crystal & symmetry & system & theory & mean atomic volume [Å³/atom] & measured \\
\hline
HfZrRu₂Sb₂ & P-4m2, no. 115 & uniaxial strain ε = +2.4% along [110] & LAK & 21.8 & - \\
MnP-type nickel monosilicide & Pnma, no. 62 & uniaxial strain ε = -1% along [100] & DFT-r2SCAN & 11.9 & unstrained NiSi (Pnma): volume = 12.10 Å³/atom (diffraction) \\
BaZnCO₃F₂ & P6₃/m, no. 176 & - & DFT-PBEsol & 12.3 & volume = 12.56 Å³/atom (diffraction) \\
TaGaP & P4/nmm & - & WC & 15.8 & - \\